First-principles data

* Sb2Se2Te (space group R-3m), two-dimensional (2D) nanosheet, number of layers: 3: PBE+D3(BJ) calculated min. direct gap 0.342 eV
* HfO2, (001) film, about 8 Å thick, with Ge for the outermost Hf: HSE06@PBE calculated min. direct gap 4.331 eV
* Ga3Te2Se (space group Cm): PBEsol+D3(BJ) calculated min. direct gap 0.666 eV [measured: Ga3Te2Se (alloy, C2/m): band gap 1.78 eV (nanostructure, room-temperature photoluminescence)]
* PbS, slab model of the (001) surface, thickness: approx. 12 Å: optB86b-vdW calculated min. direct gap 1.230 eV